Task: estimate the HSE12 result for Mg4CuSi (I422).
Answer: calculated band gap 0.00 eV

Task: estimate the BEEF-vdW result for cubic Zr₃SiC (Pm3̄m, no. 221).
Answer: V/N 17.9 A^3/atom

Task: estimate the DFT (PBEsol) result for cubic LaCu₄Pd (F4̄3m, no. 216).
Answer: D(E) averaged from about 0.2 eV below to about 0.2 eV above E_F 0.551 states/eV per atom, Voigt–Reuss–Hill shear modulus 45.23 GPa, aggregate Young's modulus Y (VRH) 121.0 GPa, C11 183.7 GPa, C12 93.67 GPa and C44 45.37 GPa

Task: estimate the PET-MAD-S 1.6 (machine-learned potential) result for tetragonal Mg₄Al (I4/m, no. 87).
Answer: bulk elastic modulus 43 GPa

Q: What does r2SCAN meta-GGA give for hexagonal BiTeF (P6₃mc, no. 186) (remark: without LO-TO splitting)?
A: The highest-frequency Γ mode without LO–TO splitting is 213 1/cm.

Q: What does r2SCAN+rVV10 give for monoclinic Ba₂CdB₂O₆ (C2/m, no. 12) (+2% uniaxial deformation along [010])?
A: The E_strain is 2.741 meV atom⁻¹ and the uniaxial stress (tension positive) is 3.262 GPa.

Task: estimate the MACE-MPA-0 (machine-learned potential) result for rhombohedral LiSc₂TaO₆ (R3, no. 146).
Answer: formation energy from the elements -3.25 eV/atom

Task: estimate the r2SCAN meta-GGA result for rhombohedral BaGa₂B₂O₇ (R32, no. 155).
Answer: effective mass of electrons 0.56 mₑ

Q: What does HSE06 hybrid DFT give for ScTiFe4 (F-43m) (remark: doubtful)?
A: The D(E) averaged from about 0.2 eV below to about 0.2 eV above E_F is 0.149 states/eV per atom, the spin polarisation in the vicinity of the Fermi level is 51.27 % and the maximum local spin moment is 2.753 μ_B.

Task: estimate the DFT-LDA result for rhombohedral In₄NPAs₂ (R3m, no. 160).
Answer: V/N 23.6 A^3/atom

Q: What does OFR2 give for rhombohedral MgPb₂Fe₂S₅ (R3m, no. 160)?
A: The D(E) averaged from about 0.2 eV below to about 0.2 eV above E_F is 0.561 states/eV per atom, the spin polarisation in the vicinity of the Fermi level is -80.92 % and the maximum local spin moment is 3.372 μ_B.

Task: estimate the DFT (PBEsol) result for LaAuPd2 (R3m).
Answer: formation energy from the elements -0.60 eV/atom

Q: What does HSE06 hybrid DFT give for orthorhombic NiSn₄ (Fmmm, no. 69)?
A: The V/N is 23.5 A^3/atom.

Q: What does PET-OMAD-S (machine-learned potential) give for Sr3CuAg2As3 (R32)?
A: The V/N is 23.7 A^3/atom.

Q: What does B3PW91 give for trigonal TiSi₂C₃ (P3m1, no. 156) (-2% uniaxial deformation along [0001])?
A: The calculated minimum direct energy gap is 2.521 eV.

Task: estimate the HSE12 result for orthorhombic MoN (Pnma, no. 62).
Answer: V/N 9.8 A^3/atom
Experimentally, MoN (P63mc) has a volume of 10.01 Å³/atom (diffraction).

Q: What does r2SCAN+SOC give for rhombohedral HgZn₄Se₂Te₃ (R3m, no. 160) (remark: doubtful: it includes the strain energy of another functional's geometry)?
A: The formation energy from the elements is -0.55 eV/atom.

Task: estimate the LC-ωPBE result for F (R-3m) (at 4 GPa) (remark: doubtful: the result may owe much to the strain of another method's geometry).
Answer: calculated minimum direct energy gap 11.56 eV

Q: What does SevenNet-0 (machine-learned potential) give for Cu2Zn3O5 (R3m)?
A: The V/N is 12.1 A^3/atom.

Q: What does HSE06 hybrid DFT give for cubic NbMn₄Mg (F4̄3m, no. 216)?
A: The calculated band gap is 0.00 eV.

Task: estimate the r2SCAN meta-GGA result for Mo7Ag (P4/mmm).
Answer: formation energy from the elements 0.27 eV/atom

Q: What does r2SCAN meta-GGA give for tetragonal Na₂LiPO₄ (I4̄2m, no. 121) (remark: without LO-TO splitting)?
A: The highest-frequency Γ mode without LO–TO splitting is 1010 1/cm.

Task: estimate the AM05 result for wurtzite CdS (+2% uniaxial deformation along [0001]).
Answer: V/N 25.2 A^3/atom
In experiments on unstrained CdS (P63mc), the volume is 25.12 Å³/atom (diffraction).

Task: estimate the MS-B86bl result for rhombohedral CsLaSeTe (R3m, no. 160).
Answer: V/N 41.2 A^3/atom

Task: estimate the DFT (PBEsol) result for cubic ZrIrZnIn (F4̄3m, no. 216) (+2% axial strain along [110] at fixed cross-section).
Answer: D(E) averaged from about 0.2 eV below to about 0.2 eV above E_F 0.236 states/eV per atom, average electron speed at the Fermi level 2.733 10⁵ m/s, E_strain 4.834 meV atom⁻¹ and uniaxial stress (tension positive) 4.379 GPa

Q: What does EAM (force field) give for orthorhombic Ta₃WCo₂ (Fmm2, no. 42) (biaxially strained by +1.5% in the (001) plane)?
A: The lowest ω_opt(Γ) (< 0 if imaginary) is 76.49 1/cm.

Task: estimate the EAM (force field) result for tetragonal Au₅Ni (P4/mmm, no. 123).
Answer: bulk elastic modulus 160 GPa

Task: estimate the M06-SX result for monoclinic AlB₃P₄ (Cm, no. 8).
Answer: calculated minimum direct energy gap 1.550 eV

Q: What does GFN1-xTB (tight binding) give for monoclinic NbSi₄GeC₄ (Cm, no. 8)?
A: The D(E) averaged from about 0.2 eV below to about 0.2 eV above E_F is 0.582 states/eV per atom.

Q: What does PET-MAD-S 1.6 (machine-learned potential) give for GaAl2N3 (I4/mmm) (at 10 GPa)?
A: The V/N is 8.3 A^3/atom.

Q: What does HSE06 hybrid DFT give for rutile RuO₂ (biaxially strained by +3% in the (110) plane)?
A: The lowest ω_opt(Γ) (< 0 if imaginary) is 201.0 1/cm.

Task: estimate the r2SCAN meta-GGA result for trigonal CsNaMoCl₆ (P312, no. 149) (biaxially strained by -1.2% in the (0001) plane).
Answer: lowest ω_opt(Γ) (< 0 if imaginary) 19.35 1/cm